DFT results

| crystal | symmetry | functional | volume per atom [Å³/atom] | experiment |
|---|---|---|---|---|
| Br1 Cs1 F6 | No. 166 | PBEsol+D3(BJ) | 17.9 | Br1 Cs1 F6 (R-3): volume 17.48 Å³/atom (diffraction) |
| L12 ZrAl3 | - | GGA-PBEsol | 16.9 | ZrAl3 (I4/mmm): volume 17.34 Å³/atom (diffraction) |
| MgAl2Se4 | I-42m | r²SCAN | 25.2 | - |
| Ga1 H6 Y1 | No. 166 | vdW-DF2 | 9.3 | - |